Simulation summary

| Compound | Space group | Case | Functional | Result | lab value |
|---|---|---|---|---|---|
| Re4Mn | R-3m | - | r2SCAN meta-GGA | density 18.20 g/cm^3; formation energy ΔEcp relative to the most competing phases 43 meV per atom; cohesive energy 6.65 eV atom⁻¹; DOS at the Fermi level 0.59 per eV per atom | - |
| Sc₃HfPt₄PbBi₃ | P-43m, No. 215 | - | r2SCAN meta-GGA | incompressibility 114 GPa | - |
| Ti₅Si₃ | I4/mcm, No. 140 | - | r2SCAN meta-GGA | largest site-resolved magnetic moment 0.43 Bohr magnetons; μ0M 0.00 T; magnitude of the spin polarisation P at the Fermi energy 0.00 %; energy by which FM order is favored over the best competing order -16 meV per magnetic atom | - |
| La₃Mg₃PdGe₂ | P-62m, No. 189 | - | r2SCAN meta-GGA | net magnetization 0.00 μ_B/atom | - |
| Y₃Cu₅ | Cmcm, No. 63 | - | r2SCAN meta-GGA | density 6.47 g/cm^3; formation energy ΔEcp relative to the most competing phases 6 meV per atom; cohesive energy 4.22 eV atom⁻¹; DOS at the Fermi level 0.62 per eV per atom | - |
| AuIn₂GaO₅ | P-6m2, No. 187 | - | r2SCAN meta-GGA | formation enthalpy -1.61 eV atom⁻¹ | - |
| ScNb₂N₃ | P-1, No. 2 | ISPIN = 1 | r2SCAN meta-GGA | formation enthalpy -1.49 eV atom⁻¹ | - |
| GeMoO₄ | Pc, No. 7 | - | r2SCAN meta-GGA | largest site-resolved magnetic moment 0.23 Bohr magnetons; μ0M 0.00 T; magnitude of the spin polarisation P at the Fermi energy 0.00 % | - |
| Li₃Hg₃InSb₄ | P-43m, No. 215 | - | r2SCAN+rVV10 | formation enthalpy -0.28 eV atom⁻¹ | - |
| C₁₈H₁₆N₄S₂ | P2₁/c, No. 14 | - | HSE06+D3 | calculated energy band gap 1.32 eV | - |
| Hf₃In₂Ga | P6₃/mmc, No. 194 | - | r2SCAN meta-GGA | net magnetization 0.23 μ_B/atom | - |
| CaAuGaO₄ | C2/c, No. 15 | - | r2SCAN meta-GGA | calculated Eg^dir 2.07 eV | - |
| LiAlH₄ | Pban, No. 50 | - | r2SCAN meta-GGA | volume 8.8 Å³ per atom | LiAlH4 (P21/c): volume = 11.47 Å³/atom (diffraction) |
| Ba₂Mn₂OSe₂F₂ | I4/mmm, No. 139 | - | r2SCAN meta-GGA | volume 19.9 Å³ per atom | - |
| Ni₂TiO₄ | Cmmm, No. 65 | - | r2SCAN+U | largest site-resolved magnetic moment 1.67 Bohr magnetons; μ0M 0.00 T; energy by which FM order is favored over the best competing order -92.2 meV per magnetic atom | - |
| Ba₂Sb₂Te₅ | C222₁, No. 20 | - | r2SCAN meta-GGA | volume 41.7 Å³ per atom | - |
| Ba₂PtO₂ | I4/mmm, No. 139 | - | HSE06 hybrid DFT | calculated energy band gap 1.62 eV | - |
| HfSbPS6 | P21 | - | r2SCAN+rVV10 | formation enthalpy -0.79 eV atom⁻¹ | - |
| CaCu6O8 | Fm-3m | - | PBEsol+DMFT at 600 K | proportion of states on the magnetic ions at the poorer edge of the DMFT band gap, defined as 0 if the gap is absent or set by a broad band 0.00 % | - |
| CaMg(BO3)F | Pnma | - | r2SCAN meta-GGA | density 3.02 g/cm^3; formation energy ΔEcp relative to the most competing phases 39 meV per atom; cohesive energy 5.98 eV atom⁻¹ | - |
| Co₂Sc₂Se₅ | C2/m, No. 12 | - | r2SCAN+rVV10 | formation enthalpy -1.16 eV atom⁻¹ | - |
| GeRuSiO₆ | P1, No. 1 | - | r2SCAN meta-GGA | largest site-resolved magnetic moment 1.05 Bohr magnetons; μ0M 0.01 T; magnitude of the spin polarisation P at the Fermi energy 15 % | - |
| MgVO2 | R-3m | - | r2SCANh | formation enthalpy -2.76 eV atom⁻¹ | - |
| C₁₅H₇N₅Se | P2₁, No. 4 | - | r2SCAN+D4 | volume 10.6 Å³ per atom | - |
| IrTaNbO₇ | R3m, No. 160 | - | r2SCAN+rVV10 | volume 14.0 Å³ per atom | - |
| Cs2MgGe4 | Pccn | - | HSE06 hybrid DFT | calculated Eg^dir 1.96 eV; calculated SOC-corrected band gap 1.53 eV | - |
| Sr₂HgSn | P4/mmm, No. 123 | - | r2SCAN+rVV10 | net magnetization 0.00 μ_B/atom | - |
| Zn3InSi | Pm | - | r2SCAN meta-GGA | formation energy ΔEcp relative to the most competing phases 48 meV per atom; DOS at the Fermi level 0.28 per eV per atom | - |
| NdYSc₂O₆ | Pmc2₁, No. 26 | - | r2SCAN meta-GGA | volume 12.6 Å³ per atom | - |
| CrTiNb₈O₇ | P4/mmm, No. 123 | (001) facet | r2SCAN meta-GGA | surface energy γ 1.36 J/m² | - |
| B₆Se | R-3m, No. 166 | (0001) facet | r2SCAN meta-GGA | surface energy γ 1.70 J/m² | - |
| Nb₃P₄ | Cm, No. 8 | - | r2SCAN+rVV10 | formation enthalpy -0.97 eV atom⁻¹ | - |